We ran optB88-vdW on rock-salt TlBr and found that its V/N is 38.1 Å³/atom. Measurements on TlBr (Pm-3m) find a volume of 31.52 Å³/atom (diffraction).

We ran PBE on Ti2ZrVO8 (C222) and found that its V/N is 12.2 Å³/atom.

We ran PBE on WMo3 (P4/mmm) and found that its V/N is 15.9 Å³/atom.

When LaLuRh6B4 (P6/mmm) is calculated with PBE, the V/N is 13.5 Å³/atom.

When TaNb3N4 (Pmm2) is calculated with PET-OMat-S (machine-learned potential), the V/N is 11.1 Å³/atom.

We ran PBE on strontianite (SrCO3) and found that its V/N is 13.5 Å³/atom. When SrCO3 (Pnma) is measured, the volume is 12.84 Å³/atom (diffraction).

We ran revPBE on CdZn (P-6m2) and found that its V/N is 19.3 Å³/atom.

When Sn3ZnO4 (Pmm2) is calculated with PBE+D3(BJ), the V/N is 17.4 Å³/atom.